Simulation summary

In the lab, YTaO4 (C2/c) shows an optical gap of 5.0 eV (single crystal, absorption edge from Tauc plots of polarized transmittance). YTaO₄ (P4̄m2, #115) was studied in GGA-PBEsol, where its calculated lowest direct bandgap equals 2.739 eV.
Within HSEsol, ordered MgS₀.₅Te₀.₅ (P3m1, #156) (biaxial ε∥ = -2%, (0001) plane) is found to have a calculated lowest direct bandgap of 2.180 eV.
Within LDA, ScIn₂Al₃N₆ (P3m1, #156) is found to have a calculated lowest direct bandgap of 0.785 eV.
Within GGA-PBEsol, Ruddlesden-Popper Sr2ZrO4 (I4/mmm) is found to have a calculated lowest direct bandgap of 3.268 eV.